Calculated properties

AlGa2N3 in Imm2, +0.5% biaxial strain in the (001) plane / rev-vdW-DF2 / mean atomic volume 11.3 A^3/atom
hexagonal GeSnC2 in P-6m2, no. 187 / LDA / mean atomic volume 16.3 A^3/atom
monoclinic CdZn2SeTe2 in Cm, no. 8, +1.2% biaxial strain in the (010) plane / PET-OMat-S (machine-learned potential) / mean atomic volume 30.0 A^3/atom
Al2NI in P-6m2 / r2SCAN+rVV10 / mean atomic volume 20.7 A^3/atom
monoclinic ZrTa5C6 (zirconium tantalum carbide) in C2/m, no. 12 / PBE / mean atomic volume 11.5 A^3/atom
monoclinic Li4NiPdAs4 (lithium nickel palladium arsenide) in C2/m, no. 12 / PBEsol / mean atomic volume 17.0 A^3/atom
SnF4 in I4/mmm, at 2 GPa / r2SCAN+D3(BJ) / mean atomic volume 12.3 A^3/atom; vs experiment: SnF4 (I4/mmm) at ambient pressure: volume = 13.01 Å³/atom (diffraction)
tetragonal Co-Cu-Al compound CoCuAl2 in P4/mmm, no. 123 / PBE / mean atomic volume 12.5 A^3/atom